Computed values

With PBE, we obtain for orthorhombic LuNiO3 a highest magnetic moment on any atom of 0.87 μ_B, a μ_0M_s of 0.22 T, a magnitude of the spin polarisation P at the Fermi energy of 69 % and an energy of the lowest non-ferromagnetic order relative to the ferromagnetic state of 1 meV per magnetic atom. As measured, it has an ordered moment of 1.4 μB (for Ni, the larger of two Ni sites' moments, at 2 K, by neutron diffraction, on a powder).
With r2SCAN+rVV10, we obtain for Na2CuAuO4 (sodium copper gold oxide) (No. 13) a shear modulus μ of 34 GPa and an elastic modulus of 90 GPa.